Calculated properties

We ran LAK on BaSrPb₂O₆ [Imm2, No. 44] and found that its V/N is 15.9 A^3/atom.
We ran DFT-PBEsol on the (110) surface plane of pretulite (ScPO₄) (4.7 Å slab) and found that its calculated energy gap is 4.21 eV. Experiment gives bulk ScPO4 (I41/amd) an optical gap of 7.0 eV (single crystal, excitonic).
When BaSrZrSnO₆ [Pmmm, No. 47] is calculated with rigid-ion Morse (force field), the V/N is 14.2 A^3/atom.
We ran r²SCAN+SOC on Sc₂InN₃(010) surface [Immm, No. 71] (9.2 Å slab) (remark: doubtful: it includes the strain energy of another functional's geometry) and found that its E_surf is 1.17 J m⁻².
When K₂ZnS₂O₆ [R3̄m, No. 166] is calculated with DFT-PBEsol, the average electron effective mass is 0.53 m_0.
We ran CHGNet 0.3.0+D3(BJ) (machine-learned potential) on the (100) surface of YSc2InN4 [I-4m2] (6.9 Å film) and found that its E_surf is 0.92 J m⁻².
We ran DFT (LDA) on the (101) surface of Zr2Fe [I4/mcm] (4.2 Å film) and found that its work function is 3.86 eV.
When a neutral Ti antisite on the Zr site (Ti(Zr)) (8-fold site) in HfZr₂TiO₈ [I4̄, No. 82] (24-atom simulation cell, with respect to the elemental phases) is calculated with revTPSS (remark: doubtful: it includes the strain energy of another functional's geometry), the E_f is 2.19 eV.